Calculated properties

With r2SCAN+D3(BJ), we obtain for In4Se3S (space group #156) a volume of 28.9 Å³ per atom.

With r2SCAN, we obtain for a two-dimensional (2D) nanosheet of Ti2S3Se an electron affinity of 5.68 eV.

Calculations on Li2PtO2 (space group Immm) with r2SCAN yield a volume of 10.4 Å³ per atom.

With revPBE, we obtain for CaCNBi (space group #160) (remark: doubtful: it relaxed to a cell whose proportions differ from the given one's by over 8%) a volume of 32.4 Å³ per atom.

Calculations on ScIn2AlN4 (space group #99) (+2.4% uniaxial strain parallel to [110]) with PBE yield an energy relative to the unstrained cell of 3.947 meV/atom and a uniaxial stress, positive in tension of 4.471 GPa.

With PBEsol, we obtain for Ge2ZrTiO6 (space group P4/mmm) an energy of formation of -2.09 eV per atom.

With LDA, we obtain for CoNiSi4 (space group #166) a volume of 12.5 Å³ per atom.

With PBEsol, we obtain for AgInS2 (space group #156) a density of 4.937 g/cm³, a mean distance to the nearest neighbour of 2.454 Å, a lattice constant a of 4.089 Å, a lattice constant c of 6.662 Å and a mean distance from the S site to its 4 nearest neighbours of 2.507 Å. Experiment gives AgInS2 (chalcopyrite, I-42d) a density of 5 g/cm³ (low-temperature form).

Calculations on tetragonal BaTiO3 with rigid-ion Morse (force field) (remark: doubtful) yield a volume of 12.8 Å³ per atom. Measurements on it find a volume of 12.85 Å³/atom (diffraction).

Calculations on HfSSe (space group #156) (+1% biaxial (0001) strain at constant perpendicular cell length) with MS2 yield a calculated smallest direct gap of 1.787 eV.

Calculations on 39R-SiC (space group #160) (+3% biaxial (11-20) strain at constant perpendicular cell length) with SCAN yield a calculated band gap of 1.97 eV. Experimentally, unstrained SiC (2H, P63mc) has a band gap of 3.35 eV (indirect).

Calculations on Cd3HgTe4 (space group #215) with r2SCAN yield a calculated smallest direct gap of 0.787 eV. Measurements on Cd0.75Hg0.25Te (alloy, F-43m) find an optical gap of 1.03 eV (film, electrodeposited, annealed at 300 C, optical absorption).

Calculations on GeSiSb2Cl2 (space group Pmm2) with PBE+D3(BJ) yield an energy of formation of 0.02 eV per atom.

With HSE03, we obtain for wurtzite BP a calculated smallest direct gap of 3.431 eV. As measured, BP (F-43m) has a smallest direct gap of 4.25 eV (film, photo- and electroreflectance).

Calculations on Pb2HfSnO6 (space group #123) with r2SCAN+rVV10 (remark: doubtful: it includes the strain energy of another functional's geometry) yield an energy of formation of -2.28 eV per atom.

Calculations on Mn3Cu3HgAl5 (space group #99) with PBEsol (remark: doubtful) yield a lattice constant c of 19.99 Å.

With revPBE, we obtain for W2Si (space group #140) (cell parameters taken from Ta2Si) a calculated band gap of 0.00 eV.

Calculations on stannite Cu2ZnSnSe4 (uniaxially strained by +1.6% along [100], zero transverse strain) with PET-MAD-S 1.6+D3(BJ) (machine-learned potential) yield an energy relative to the unstrained cell of 1.561 meV/atom and a uniaxial stress, positive in tension of 1.315 GPa.

With r2SCAN, we obtain for WGe (space group #187) a density of states within about 0.2 eV of the Fermi level of 0.271 states/eV per atom, a mean Fermi velocity of 5.136 10⁵ m/s, a shear modulus (Hill average) of 112.0 GPa, a Young's modulus (Hill average) of 285.6 GPa, an elastic constant C11 of 284.2 GPa and an elastic constant C12 of 125.1 GPa.

Calculations on Sc3GaN4 (space group #123) with PBE yield a calculated band gap of 0.26 eV.

With r2SCAN, we obtain for PtNi3Zn4 (space group #146) a density of states within about 0.2 eV of the Fermi level of 0.461 states/eV per atom.

Calculations on Cu3S2Se (space group #187) ((0001) in-plane biaxial strain of -4.5%) with PBEsol yield a strain normal to the (0001) plane of 2.570 %.

Calculations on Li6SbBi (space group #166) (+1% biaxial (0001) strain at constant perpendicular cell length) with r2SCAN yield a calculated band gap of 0.93 eV.

With r2SCAN, we obtain for Ca2BiTaO6 (space group P21/c) a volume of 14.0 Å³ per atom.

With r2SCAN, we obtain for titanite-type MnSi2O5 (FM ordering) (remark: doubtful: it includes the strain energy of another functional's geometry) an energy of formation of -2.69 eV per atom.

With PBEsol, we obtain for WMo3Ru12 (space group #25) (-3% uniaxial strain parallel to [001]) a volume of 13.6 Å³ per atom.

Calculations on Li2PbIn (space group #225) with MACE-MPA-0 (machine-learned potential) yield a volume of 21.5 Å³ per atom.

With PBE, we obtain for Ag6ZnMg (space group #123) a volume of 17.5 Å³ per atom.

With PBE, we obtain for RbFeTe2 (space group #15) ((100) in-plane biaxial strain of -0.75%) a longest distance from Rb to its first shell of neighbours of 3.955 Å and a strain normal to the (100) plane of 0.909 %.

Calculations on Hf3SiO8 (space group #25) with LDA yield a density of 9.322 g/cm³, a mean distance to the nearest neighbour of 1.890 Å, a lattice constant a of 3.400 Å, a lattice constant b of 6.934 Å, a lattice constant c of 5.225 Å and a mean distance from the Si site to its 4 nearest neighbours of 1.777 Å.

With optB88-vdW, we obtain for Au2GeS3 (space group #9) an energy of formation of -0.15 eV per atom.

With PBE, we obtain for Co3AlB (space group #221) a net moment of 0.21 μB per atom.